[G0W0@r2SCAN (with r2SCAN's spin-orbit coupling added)] O₇P₂Te [No. 1]: minimum vertical band gap from one-shot GW with spin-orbit coupling = 6.32 eV, computed Eg,dir − Eg (G0W0+SOC) = 0.14 eV
[r2SCAN] B₆Nb₃Ni₂₀ [No. 225]: net magnetic moment μ = 0.00 Bohr magnetons per atom
[HSE06] ordered In₀.₈Ga₀.₂P [No. 82]: computed lowest direct bandgap = 1.57 eV [experiment: In0.8Ga0.2P (alloy, F-43m): band gap 1.54 eV (single crystal, 300 K, direct, absorption)]
[r2SCAN] F₆MoNaTl₂ [No. 225]: mass per unit volume = 6.70 g/cm^3, decomposition energy (negative if stable) = -43 meV per atom, cohesive energy Ec = 4.09 eV/atom [experiment: density 6.45 g/cm³ (elpasolite, powder)]
[HSE06] Ag₂NaTaTe₄ [No. 111]: computed VBM–CBM gap = 1.65 eV
[r2SCAN+rVV10] Br₃CdIn [No. 63]: mass per unit volume = 5.24 g/cm^3, decomposition energy (negative if stable) = 8 meV per atom, cohesive energy Ec = 2.60 eV/atom
[r2SCAN] BaHfLaO₆Sc [No. 146]: mass per unit volume = 7.05 g/cm^3, decomposition energy (negative if stable) = 42 meV per atom, cohesive energy Ec = 7.04 eV/atom
[r2SCAN+rVV10] CrSbTe [No. 198]: atomic volume = 24.4 Å³/atom
[HSE06] 3C-CSi: computed lowest direct bandgap = 5.73 eV [experiment: smallest direct gap 5.8 eV (3C, X5v-X1c critical point transition, assigned with band calculation, reflectivity)]
[PBE] CsFe2O3Cl [P6322]: atomic volume = 23.5 Å³/atom
[r2SCAN] Al₂MgPd₂ [No. 164]: mass per unit volume = 5.80 g/cm^3, decomposition energy (negative if stable) = 61 meV per atom, cohesive energy Ec = 4.13 eV/atom, Fermi-level density of states = 0.35 per eV per atom
[constrained RPA (on PBEsol's bands without spin)] Cu2ZnO3 [F222]: Hubbard parameter U of the frontier d bands in the constrained random-phase approximation = 2.5 eV, cRPA U/W ratio of the frontier d bands = 1.54, energy cost of moving an electron between two ions divided by the hopping broadening of its orbitals = 1.48
[r2SCAN] C15 EuIr₂: bulk elastic modulus = 183 GPa
[r2SCAN] MnZnGe [P4/nmm]: computed VBM–CBM gap = 0.00 eV
[r2SCAN] GeInLiO₄ [No. 74]: net magnetic moment μ = 0.00 Bohr magnetons per atom
[r2SCAN] Li₉Mn₄O₁₆Ti₃ [No. 146]: heat of formation = -2.52 eV/atom
[LDA] YZr3Si4 [Pmma], compare: mixture: LDA equilibrium volume = 17.74 Å³/atom, energy of formation ΔEf (DFT-LDA) = -0.970 eV/atom
[r2SCAN+U] Ni3CoO4 [Pm-3m]: computed VBM–CBM gap = 3.00 eV
[r2SCAN+rVV10] AgLiSrTe₂ [No. 156]: atomic volume = 28.7 Å³/atom
[HSEsol] AgSbSe2 [P-3m1]: atomic volume = 23.3 Å³/atom
[r2SCAN+rVV10] Hg₂O [No. 152]: heat of formation = -0.29 eV/atom
[r2SCAN] H₂KN₃ [No. 67]: mass per unit volume = 1.29 g/cm^3, decomposition energy (negative if stable) = 31 meV per atom, cohesive energy Ec = 3.57 eV/atom
[r2SCAN] C₄MgNa₂ [No. 137]: heat of formation = 0.16 eV/atom
[HSE06] OPb [No. 39]: computed lowest direct bandgap = 2.64 eV [experiment: OPb (P4/nmm): smallest direct gap 2.84 eV (300 K, optical absorption)]
[r2SCAN] Ga₂OsY [No. 63]: heat of formation = -0.46 eV/atom
[PBE] AuLaSi [No. 109]: heat of formation = -0.84 eV/atom
[r2SCAN+rVV10] Ag₃AuS₂ [No. 166]: atomic volume = 22.9 Å³/atom [experiment: Ag3AuS2 (P4132): volume 19.13 Å³/atom (diffraction)]
[r2SCAN] GaS₆Y₃ [No. 36]: heat of formation = -2.02 eV/atom
[r2SCAN] Pt₂SrZn₃ [No. 191]: shear modulus = 41 GPa, elastic modulus (E) = 109 GPa
[r2SCAN] FeMnSe₂ [No. 160]: largest site-resolved magnetic moment = 4.22 μB, saturation magnetization = 0.00 T
[PBE] As₄Rh₆Sr [No. 187]: bulk elastic modulus = 165 GPa
[PBEsol] Cu₂ScTe₄Y [No. 35]: atomic volume = 25.4 Å³/atom